First-principles data

Formula & Space group & Case & Theory & Result & experiment \\
\hline
ordered CaTe$_{0.25}$S$_{0.75}$ & Pm$\bar{3}$m & - & GGA-PBE & electron effective mass 0.40 electron masses & - \\
body-centered cubic Mo & - & - & revPBE & density of states within about 0.2 eV of the Fermi level 0.629 states/eV per atom; mean Fermi velocity 7.775 10⁵ m/s; Drude plasma energy (mean over directions) 8.447 eV; resistivity times mean free path, ρλ (mean over directions) 6.156 10⁻¹⁶ Ω m² & plasma energy 7.2 eV (295 K, Drude fit); Mo (Im-3m): product of resistivity and mean free path 6.2 10⁻¹⁶ Ω m² (film, 295 K, by Fuchs' model, Fuchs-Sondheimer fit of resistivity against thickness) \\
rocksalt NaBr & Fm$\bar{3}$m & - & GW (G₀W₀@PBE) & calculated band gap 6.76 eV & band gap 7.5 eV (NaCl structure) \\
In$_2$AlPAs$_2$ & I$\bar{4}$m2 & - & GGA-PBEsol & density 4.769 g/cm³; mean distance to the nearest neighbour 2.511 Å; lattice constant a 4.158 Å; lattice constant c 17.62 Å; mean distance from the Al site to its 4 nearest neighbours 2.477 Å & - \\
AlB2-type MgB$_2$ & - & uniaxial strain ε = -1.5% along [11$\bar{2}$0] & RPBE & density of states within about 0.2 eV of the Fermi level 0.234 states/eV per atom; mean Fermi velocity 8.326 10⁵ m/s; energy relative to the unstrained cell 2.791 meV/atom; uniaxial stress, positive in tension -6.232 GPa & - \\
Zn2STe & P-4m2 & - & PET-OMat-S (machine-learned potential) & volume 24.7 Å³ per atom & - \\
ZnSiN2 & R3m & -0.75% biaxial strain in the (0001) plane & r2SCAN+D4 & electron effective mass 0.26 electron masses & - \\
CsCl-type LiAg & - & +1% (110) biaxial strain & r²SCAN & density of states within about 0.2 eV of the Fermi level 0.276 states/eV per atom; mean Fermi velocity 10.75 10⁵ m/s; Drude plasma energy (mean over directions) 7.676 eV; resistivity times mean free path, ρλ (mean over directions) 9.902 10⁻¹⁶ Ω m²; energy relative to the unstrained cell 0.534 meV/atom; mean in-plane stress, positive in tension 0.589 GPa & - \\